Computed values

## AlAgSTe [#25]
HSE06 hybrid DFT results
computed band gap: 0.5 eV

## cubic perovskite CaSnO3 [Pm-3m]
r2SCAN meta-GGA results
volume: 13 Å³/atom
observed: volume = 10.97 Å³/atom (diffraction)

## Li₇SbO₆ [#146], sheared by +2.4% between the [11̄00] and [112̄0] axes
DFT (PBEsol) results
mean distance to the nearest neighbour: 1.919 Å
shortest distance from O to its first shell of neighbours: 1.842 Å
longest distance from O to its first shell of neighbours: 2.090 Å

## B2 TiRu [#221]
DFT (PBEsol) results
remark: doubtful
mean Fermi velocity: 6.649 10⁵ m/s

## In₅P₂As₂Sb [#119]
DFT (PBE) results
volume: 30 Å³/atom

## Zn₃SSeTe [#156]
WC results
density of states within about 0.2 eV of the Fermi level: 0.230 states/eV per atom

## CrTiNbN₃ [#156]
rSCAN results
density of states within about 0.2 eV of the Fermi level: 0.342 states/eV per atom
spin polarisation near the Fermi level: -13.43 %
largest spin moment on one atom: 2.571 μB

## Nb₂SSe₃ [#156]
PBE+D3(BJ) results
volume: 21 Å³/atom